DFT results

When BaO5Zn4 (Cmmm) is calculated with r²SCAN, the ΔEf is -1.83 eV atom⁻¹. We ran r²SCAN on lithium orthoantimonate (P2/c) and found that its average volume per atom is 9.4 Å³/atom. In experiments on it, the volume is 9.49 Å³/atom (293 K, diffraction). We ran r2SCAN+rVV10 on AsCl2Hg2 (C2/m) and found that its ΔEf is -0.60 eV atom⁻¹. When HfPbS3 (Pnma) is calculated with r2SCAN+rVV10, the ΔEf is -1.37 eV atom⁻¹. We ran diffusion Monte Carlo on cohesion (with LDA's fixed nodes, against r2SCAN+rVV10) on zinc-blende beryllium selenide (F-43m) and found that its DMC correction to the cohesive energy is -0.29 eV atom⁻¹. When AsCa3Cl3 (Pm-3m) is calculated with r2SCAN+rVV10, the D_calc is 2.68 g/cm³, the energy relative to competing phases is -26 meV per atom and the cohesive energy Ec is 4.31 eV atom⁻¹. When In(OH)2F (Cc) is calculated with r²SCAN, the D_calc is 4.37 g/cm³ and the cohesive energy Ec is 3.94 eV atom⁻¹. We ran r²SCAN on lithium metaantimonate (C2/m) and found that its D_calc is 5.06 g/cm³, its energy relative to competing phases is 16 meV per atom and its cohesive energy Ec is 4.37 eV atom⁻¹. We ran r²SCAN on Cu2O4SiZn (C2/m) and found that its ΔEf is -1.61 eV atom⁻¹. We ran PBEsol on model 525819 of the silicon (001) surface with an extra 2 Ge, 1 Si and 2 H and found that its relative energy (starting structure = 0) is -1.07 eV. When ClGaZr (P4/nmm) is calculated with r2SCAN+rVV10, the average volume per atom is 19.2 Å³/atom. We ran r²SCAN on Lu2Pd2Sm (Cmmm) and found that its ΔEf is -0.74 eV atom⁻¹. We ran r2SCAN+rVV10 on La2RuTl (Pmmn) (spin-restricted) and found that its average volume per atom is 27.9 Å³/atom. We ran r2SCAN+rVV10 on Y2HgS4 (P-1) and found that its calculated Eg^dir is 2.56 eV. When O9Si2V2 (P3m1) is calculated with DD-r2SCANH, the calculated bandgap energy is 7.30 eV. When Ni4Th2Zr (Immm) is calculated with PBE, the average volume per atom is 19.1 Å³/atom.